First-principles data

Formula  Symmetry  System  Method  Remark  Computed energy gap [eV]  measured
Zn3As2  P42/nmc  -  HSEsol  -  0.54  Zn3As2 (phase not stated): band gap = 0.9 eV
W4S5Se3  Pm, #6  Pm order with 45% unlike pairs  GW (G₀W₀@PBE)  -  1.20  -
TiO2  P42/nmc, #137  on the lattice of HfO2  HSEsol  -  3.12  unstrained TiO2 (phase not stated): band gap = 3.03 eV (0 K, direct)
Al3InP4  P-43m, #215  +1% biaxial strain in the (001) plane, other dimensions held  GW (G₀W₀@PBEsol)  -  2.22  -
In3AlN4  P3m1, #156  -  HSEsol  -  1.12  -
Zr4GeAs7  Pm  on the lattice of Zr4GeSb7  DFT-LDA  -  0.00  -
BaLu2Hf  P-6m2  -  rSCAN  -  0.00  -
cubic perovskite KTaO3  -  +2% biaxial strain in the (001) plane, other dimensions held  GW (G₀W₀@PBE)  -  2.99  unstrained KTaO3 (Pm-3m): band gap = 3.6 eV (powder, diffuse reflectance absorption spectroscopy)
InGaO3  I4/mcm  at 9 GPa  PBE+D3(BJ)  -  0.50  InGaO3 (β-Ga2O3 type, C2/m) at ambient pressure: band gap = 3.3 eV (approximate)
WSSe  -  2D slab, +2% biaxial strain in its plane  hybrid DFT (HSE06)  doubtful: the step to a band edge, which was taken from another method's bands, may not hold here  2.05  -
Ta2S5  Pbam, #55  -  RPBE  -  0.57  -
theta-Al2O3  -  -  GW (G₀W₀@PBE)  -  7.21  band gap = 7.4 eV (θ)